DFT results

Within r²SCAN0, orthorhombic Cs2 Hg1 Se2 [Pbam, no. 55] is found to have a calculated energy gap of 3.72 eV. In the lab, it shows an optical gap of 3.0 eV (at an unstated temperature, by diffuse reflectance, on a powder). gallium phosphide was studied in DFT-r2SCAN, where its calculated energy gap equals 1.84 eV. When GaP (F-43m) is measured, the band gap is 2.26 eV (approximate). beta-yttrium fluoride was studied in vdW-DF-cx, where its calculated energy gap equals 7.94 eV. B2 thallium bromide was studied in HSEsol, where its calculated energy gap equals 2.30 eV. In the lab, it shows a band gap of 2.7 eV (CsCl type, approximate). Within vdW-DF-cx, Ru2VSi [Fm-3m] is found to have a calculated energy gap of 0.00 eV. Within rev-vdW-DF2, orthorhombic Ba1 In2 La2 Se7 [Pbam, no. 55] is found to have a calculated energy gap of 0.63 eV. Within HSEsol, orthorhombic Mg1 Se4 Sn1 Sr1 [Fdd2, no. 43] is found to have a calculated energy gap of 2.83 eV. In experiments on Mg1 Se4 Sn1 Sr1 (orthorhombic), the band gap is 1.8 eV. monoclinic Mn3 S12 Sb4 Sm2 [C2/m, no. 12] was studied in HSE06+D3 (remark: D3 may have made this false; 4f levels left out), where its calculated energy gap equals 1.53 eV. Experimentally, it has an optical gap of 1.5 eV. KV2O4(IO3)3 [Ima2] (on the r2SCAN structure) was studied in mTASK, where its calculated energy gap equals 2.15 eV. Within B3LYP, orthorhombic Ge1 Te4 Zr1 [Cmc2_1, no. 36] (r2SCAN+rVV10 optimized structure) (remark: it relaxed far from the starting structure) is found to have a calculated energy gap of 1.21 eV. In experiments on it, the band gap is 0.5 eV (photoresponse onset). Pb7Bi4Se13 [C2/m] was studied in B3LYP (remark: it relaxed far from the starting structure), where its calculated energy gap equals 1.59 eV. When it is measured, the band gap is 0.29 eV (monoclinic). rhombohedral cesium germanium chloride was studied in PBE0, where its calculated energy gap equals 3.82 eV.